Simulation summary

| Compound | Space group | Case | Theory | Remark | Result | expt. |
|---|---|---|---|---|---|---|
| tetragonal K₄IClBr₂ | I4̄ | - | GGA-PBEsol | - | heat of formation -1.72 eV per atom | - |
| wurtzite GaN | P6₃mc | biaxial ε∥ = +3%, (101̄0) plane | PET-MAD-S 1.6 (machine-learned potential) | without LO-TO splitting | highest phonon wavenumber at q = 0 (without LO–TO splitting) 631 cm⁻¹ | unstrained GaN (P63mc): highest zone-centre phonon = 692 cm⁻¹ (300 K, inelastic x-ray scattering) |
| orthorhombic MoNi₂ | Cmcm | - | HISS | - | density of states N(E) averaged over approximately EF ± 0.2 eV 0.332 states/eV per atom | - |
| Sn2BiSbSe5 | R3m | - | r2SCAN+rVV10 | - | ρ_calc 6.272 g/cm^3; average distance from each atom to its closest neighbor 2.829 Å; lattice constant a 4.099 Å; lattice constant c 52.57 Å; average distance from the Se site to the atoms in its nearest-neighbour shell 2.946 Å | - |
| hexagonal V₄ZnGeC₂ | P6̄m2 | - | PET-OMAD-S (machine-learned potential) | - | heat of formation -0.50 eV per atom | - |
| hexagonal Ba₃MgO₄ | P6₃/mmc | - | AK13 | - | me* 0.43 m₀ | - |
| Ca3SeC3 | P-6m2 | -0.75% uniaxial strain along [0001] | B3LYP | - | calculated min. direct gap 3.258 eV; ΔE vs. the undeformed cell 0.450 meV per atom; uniaxial tensile stress (negative in compression) -0.984 GPa | - |
| cubic Y₂CuIn | Fm3̄m | - | WC | - | mean atomic volume 23.2 Å3/atom | - |